{"compound": "YZrB4", "space_group": "P6/mmm, No. 191", "system": "(11-20) face, 8.0 Å thin film", "method": "SG4", "calculated band gap [eV]": 0.00}
{"compound": "K2Pd3Se4", "space_group": "Fmmm, No. 69", "method": "hybrid DFT (HSE06)", "calculated band gap [eV]": 1.44}
{"compound": "CdZn2SSe2", "space_group": "C222", "method": "DFT (LDA)", "calculated band gap [eV]": 0.16}
{"compound": "CaMnIrGe2", "space_group": "I-4m2", "system": "(100) surface, 8.0 Å film", "method": "DFT (PBEsol)", "calculated band gap [eV]": 0.00}
{"compound": "silicon telluride", "space_group": "P-31m, No. 162", "measured": "Si2Te3 (P-31c): band gap 2.2 eV", "method": "hybrid DFT (HSE06)", "calculated band gap [eV]": 0.00}
{"compound": "ScPdAg", "space_group": "I4mm, No. 107", "method": "hybrid DFT (HSE06)", "calculated band gap [eV]": 0.00}
{"compound": "BaS3", "space_group": "Aea2", "system": "(100) surface, 3.4 Å film", "measured": "BaS3 (P-421m): band gap 2.51 eV (nanostructure, diffuse reflectance)", "method": "hybrid DFT (HSE06)", "calculated band gap [eV]": 2.11}
{"compound": "Zr3RuO", "system": "(110)-oriented slab, thickness: approx. 9 Å, indexing: ordered cell, substitution: Sn for outermost Zr", "method": "hybrid DFT (HSE06)", "calculated band gap [eV]": 0.00}
{"compound": "Ti4Ta4W3", "space_group": "C2/m, No. 12", "system": "(100) face, 14.4 Å thin film", "method": "r2SCAN+SOC", "calculated band gap [eV]": 0.00}
{"compound": "RbMnSe2", "space_group": "I-4m2, No. 119", "system": "(100) face, 3.9 Å thin film", "method": "hybrid DFT (HSE06)", "calculated band gap [eV]": 0.00}
{"compound": "SrCuInSe3", "space_group": "P21/m", "system": "(010) surface, 10.1 Å film", "method": "hybrid DFT (HSE06)", "calculated band gap [eV]": 2.01}
{"compound": "CaPdCd", "space_group": "Pnma", "method": "hybrid DFT (HSE06)", "calculated band gap [eV]": 0.00}
{"compound": "Fe5Ir", "space_group": "Cmmm, No. 65", "method": "HISS", "calculated band gap [eV]": 0.00}
{"compound": "La2Pd6Al", "space_group": "P-3m1, No. 164", "method": "hybrid DFT (HSE06)", "calculated band gap [eV]": 0.00}
{"compound": "Sc2ZrO", "space_group": "Cmmm, No. 65", "system": "(100) face, 7.2 Å thin film", "method": "hybrid DFT (HSE06)", "calculated band gap [eV]": 0.00}
{"compound": "Ba2TaN3", "space_group": "C2/c, No. 15", "system": "(001) face, 19.7 Å thin film", "method": "HSE12s", "calculated band gap [eV]": 2.85}
{"compound": "InGaTe3", "space_group": "P2_1/c, No. 14", "system": "(010) face, 8.1 Å thin film", "method": "HSEsol+SOC", "calculated band gap [eV]": 1.55}
{"compound": "Hf4RuRh3", "space_group": "I4/mmm, No. 139", "system": "(100) face, 9.0 Å thin film", "method": "HISS", "calculated band gap [eV]": 0.00}
{"compound": "W2CoNi", "space_group": "C2/m, No. 12", "method": "hybrid DFT (HSE06)", "calculated band gap [eV]": 0.00}
{"compound": "Ni2In3", "space_group": "P-3m1, No. 164", "system": "(11-20) face, 6.5 Å thin film", "method": "AM05", "calculated band gap [eV]": 0.00}
{"compound": "MnNi4Si5Ge", "space_group": "Cm, No. 8", "method": "hybrid DFT (HSE06)", "calculated band gap [eV]": 0.00}
{"compound": "luzonite AlGa3As4", "space_group": "P-43m, No. 215", "measured": "Ga0.75Al0.25As (alloy, F-43m): band gap 1.81 eV (film, 300 K, direct, reflectivity)", "method": "GW (G0W0 from PBE)", "calculated band gap [eV]": 1.59}
{"compound": "MgAgInS3", "space_group": "Cm, No. 8", "method": "DFT (PBEsol)", "calculated band gap [eV]": 0.59}
{"compound": "SnGe7C2", "space_group": "I-4m2, No. 119", "system": "(100) face, 3.7 Å thin film", "method": "hybrid DFT (HSE06)", "calculated band gap [eV]": 0.00}
{"compound": "BaMgGa3", "system": "(100)-oriented slab, ~14 Å thick, outermost Ga replaced by Al", "method": "hybrid DFT (HSE06)", "calculated band gap [eV]": 0.00}
{"compound": "LaAu2In", "space_group": "P6_3/mmc, No. 194", "system": "(10-10) face, 12.5 Å thin film", "method": "hybrid DFT (HSE06)", "calculated band gap [eV]": 0.00}
{"compound": "W2RuNi2Si4", "space_group": "P3m1", "system": "(11-20) surface, 7.8 Å film", "method": "hybrid DFT (HSE06)", "calculated band gap [eV]": 0.00}
{"compound": "MnCuGa", "space_group": "P-62m, No. 189", "method": "hybrid DFT (HSE06)", "calculated band gap [eV]": 0.00}
{"compound": "alpha-silver aluminate", "measured": "band gap 3.2 eV (3-layer polytype, powder, diffuse reflectance)", "method": "DFT (r2SCAN)", "calculated band gap [eV]": 1.86}
{"compound": "PbCu2O2", "space_group": "I4_1/amd, No. 141", "measured": "PbCu2O2 (C2/c): band gap 1.7 eV (powder, optical measurement)", "method": "DFT (r2SCAN)", "calculated band gap [eV]": 0.94}
{"compound": "Y2SnC", "space_group": "P6_3/mmc, No. 194", "system": "(11-20) face, 5.4 Å thin film", "method": "DFT (r2SCAN)", "calculated band gap [eV]": 0.00}
{"compound": "Sc3PTe", "space_group": "P2_1/m, No. 11", "system": "(010) face, 3.9 Å thin film", "method": "DFT (LDA)", "calculated band gap [eV]": 0.00}